rev-vdW-DF2 gives WReS₄ (No. 187) (on the lattice of WReSe4) a near-Fermi-level density of states (DOS, window half-width ≈ 0.2 eV) of 0.454 states/eV per atom.

PET-OMat-S+D3(BJ) (machine-learned potential) predicts that InP has a volume per atom of 25.6 Å^3/atom. In the lab, it shows a volume of 25.27 Å³/atom (diffraction).

GGA-PBEsol predicts that ordered Ta₃Sn₀.₅Ge₀.₅ (No. 200) (+0.5% biaxial strain in the (001) plane) has a volume per atom of 17.6 Å^3/atom.

r²SCAN gives Ag₂FeMn₃O₈ (No. 26) a maximum local spin moment of 4.080 Bohr magnetons.

MACE-MPA-0 (machine-learned potential) gives ordered PbS₀.₅Se₀.₅ (No. 166) (+1.5% uniaxial strain along [0001]) a volume per atom of 28.8 Å^3/atom.

PET-OMAD-S (machine-learned potential) predicts that PtHgPb (No. 74) has a volume per atom of 21.7 Å^3/atom.

LDA gives alpha-GeS (No. 62) a volume per atom of 19.1 Å^3/atom. When it is measured, the volume is 20.48 Å³/atom (diffraction).

PET-OMAD-S (machine-learned potential) predicts that ordered Ta₀.₂₅Nb₀.₇₅O₂ (No. 65) (+1.8% shear strain between [010] and [100]) has a strain energy per atom of 0.450 meV per atom and a shearing stress of 0.741 GPa.

HSE predicts that TiSiO4 (P-6m2) has a calculated direct gap Eg,dir of 5.848 eV.

GGA-PBE gives ordered Zr₀.₅Ti₀.₅Si (No. 47) (at 9 GPa) a maximum first-shell bond length around silicon of 2.865 Å and a volume change of -6.729 %.

GGA-PBEsol predicts that NiSi (No. 194) (started as NiAs type) has a near-Fermi-level density of states (DOS, window half-width ≈ 0.2 eV) of 0.419 states/eV per atom, an average electron speed at the Fermi level of 7.254 10⁵ m/s and an E − E(P213) of 17.16 meV per atom.

PET-OMAD-S (machine-learned potential) predicts that ordered Mo₀.₅W₀.₅Ge (No. 4) has a Voigt–Reuss–Hill shear modulus of 107.7 GPa, a modulus of elasticity (Hill average) of 275.0 GPa, a Hill-averaged Poisson ratio of 0.277, a longitudinal wave speed cL in a polycrystal of 5.471 km/s, a polycrystalline shear wave velocity of 3.041 km/s and a Debye temperature derived from elastic moduli of 407.5 K.

MACE-MPA-0 (machine-learned potential) gives LaBiAl2O6 (I-42m) (+1.2% biaxial strain in the (001) plane) a volume per atom of 11.3 Å^3/atom.

RPBE gives CsCl-type RbI (-2% biaxial strain in the (001) plane) (remark: without LO-TO splitting) a highest phonon wavenumber at q = 0 (without LO–TO splitting) of 43 1/cm. When RbI (Fm-3m) is measured, the highest zone-centre phonon is 76 cm⁻¹ (film, far-infrared transmission).

GGA-PBE predicts that TiTaWVC₂ (No. 6) has a near-Fermi-level density of states (DOS, window half-width ≈ 0.4 eV) of 0.477 states/eV per atom.

LDA predicts that KCuTiN₂ (No. 115) (-0.5% biaxial strain in the (001) plane) has a harmonic mean of the directional hole effective masses of 1.472 mₑ.

HSE predicts that ordered PbS₀.₂₅Se₀.₂₅Te₀.₅ (No. 25) (+1.6% biaxial strain in the (001) plane, other dimensions held) (remark: doubtful: the step to a band edge, which was taken from another method's bands, may not hold here) has a calculated E_gap of 1.06 eV.

GGA-PBE predicts that InGa₅As₆ (No. 8) has a volume per atom of 24.9 Å^3/atom.

r²SCAN predicts that LaIr3Si2 (P6/mmm) has a lowest zone-centre optic mode frequency (negative when imaginary) of 68.76 1/cm.

GGA-PBE predicts that ordered Cd₀.₇₅Zn₀.₂₅Te₀.₅Se₀.₅ (No. 35) (+0.5% biaxial strain in the (010) plane) has a volume per atom of 31.4 Å^3/atom.

CHGNet 0.3.0 (machine-learned potential) predicts that ordered Sc₀.₈Al₀.₂N (No. 139) (at 10 GPa) (remark: without LO-TO splitting) has a highest phonon wavenumber at q = 0 (without LO–TO splitting) of 690 1/cm.

WC predicts that Si₆O (No. 163) has a calculated E_gap of 0.00 eV.

GGA-PBEsol predicts that RhCo (No. 166) has a net magnetization of 1.04 μ_B/atom.

PET-OMAD-S (machine-learned potential) gives monoclinic HfO2 (P21/c) (+1% biaxial strain in the (010) plane, other dimensions held) a strain energy per atom of 2.795 meV per atom and an avg. in-plane stress (+ = tension) of 3.986 GPa.

RPBE predicts that ordered Al₀.₇₅Ga₀.₂₅Sb₀.₅As₀.₅ (No. 42) has a volume per atom of 27.5 Å^3/atom.

GGA-PBEsol predicts that a sheet of Hf4SeS7 has an electron effective mass m* of 0.37 mₑ.

GGA-PBE predicts that ordered SnZr₀.₅Ti₀.₅O₃ (No. 99) has a density of 5.472 g/cm³, an average nearest-neighbor distance of 2.008 Å, an a of 5.576 Å, a unit-cell edge length c of 4.611 Å and an average Sn-site bond length (4 nearest neighbors) of 2.410 Å.

GGA-PBEsol gives Ga2Al4As3Sb3 (Cm) (-0.75% biaxial strain in the (100) plane) a volume per atom of 25.6 Å^3/atom.

GGA-PBE gives BaFe₂Al₉ (No. 191) (-0.5% biaxial strain in the (0001) plane) a (0001) out-of-plane strain of 0.431 %.

r2SCAN0 gives LiCr3O8 (Pnnm) (+2% uniaxial strain along [001]) (remark: not the ground state) a net magnetization of 0.25 μ_B/atom.

GLLB-SC predicts that ordered BeCd₂Se₀.₅Te₂.₅ (No. 25) has an electron effective mass m* of 0.16 mₑ.

GGA-PBE gives Fe₂CuNi₅ (No. 47) (+1% biaxial strain in the (001) plane) a maximum first-shell bond length around copper of 2.560 Å and a (001) out-of-plane strain of -1.200 %.